Calculated properties

Experimentally, PtSi (B31, Pnma) has a band gap of 0 eV (a metal, no gap).
Task: estimate the DFT-HSE06 result for PtSi in C2/m.
Answer: computed band gap 0.00 eV

Q: What does mBEEF give for Sc2InTe in R3m (remark: doubtful)?
A: The mean Fermi velocity is 2.820 10⁵ m/s.

Q: What does CHGNet 0.3.0 (machine-learned potential) give for NiCuSb2 in P-3m1 ((11-20) in-plane biaxial strain of +1%)?
A: The energy relative to the unstrained cell is 0.746 meV/atom and the mean in-plane stress, positive in tension is 0.714 GPa.

Task: estimate the LAK result for In3Te in R-3m.
Answer: computed band gap 0.00 eV

Task: estimate the WC result for MgLa2Y in P4mm ((001) in-plane biaxial strain of +1.6%).
Answer: density of states within about 0.2 eV of the Fermi level 1.371 states/eV per atom and mean Fermi velocity 2.678 10⁵ m/s

Task: estimate the DFT-PBEsol result for ZrCoAl5 in P4/mmm.
Answer: lowest optical phonon at the zone centre (negative if imaginary) 171.5 cm⁻¹, resistivity from phonons at 300 K (in the basal plane) 8.256 μΩ cm, resistivity from phonons at 300 K (along c) 14.59 μΩ cm, electron-phonon coupling constant λ 0.198 and electrons' mean free path at 300 K 16.43 nm

Q: What does HISS give for Ti6PdPt in Pm-3?
A: The density of states within about 0.2 eV of the Fermi level is 0.718 states/eV per atom.

Q: What does DFT-PBEsol give for Ta2Mo4CrWN4 in I4mm?
A: The volume is 11.8 Å³/atom.

Task: estimate the DFT-r2SCAN result for CaLa2SnC in P4/mmm.
Answer: lattice constant a 5.208 Å, lattice constant c 5.053 Å, density 5.435 g/cm³, mean distance to the nearest neighbour 2.778 Å and mean distance from C to its 6 nearest neighbours 2.578 Å

Task: estimate the DFT-PBEsol result for ordered Sc0.25Al0.75N in R3m ((0001) in-plane biaxial strain of +1.5%).
Answer: volume 11.6 Å³/atom

Q: What does DFT-PBEsol give for Y2Ga2AlN5 in R3m?
A: The mean electron mass is 0.19 m_e.

Q: What does DFT-PBEsol give for CsKS2 in Imm2?
A: The bulk modulus is 14 GPa.

When SiP (Cmc21) at ambient pressure is measured, the volume is 20.64 Å³/atom (293 K, diffraction).
Q: What does r²SCAN+D3(BJ) give for SiP in R3m (at 1 GPa)?
A: The volume is 19.7 Å³/atom.

Task: estimate the DFT-r2SCAN result for LaBiFeAlO6 in R3 (remark: not the ground state; doubtful).
Answer: hole mass (harmonic mean over directions) 2.852 m_e

Q: What does optB86b-vdW give for Zr2CSn in R-3m?
A: The volume is 18.0 Å³/atom.

Q: What does PET-OMat-S (machine-learned potential) give for TaSi3Ge4 in Pm?
A: The bulk modulus is 67 GPa.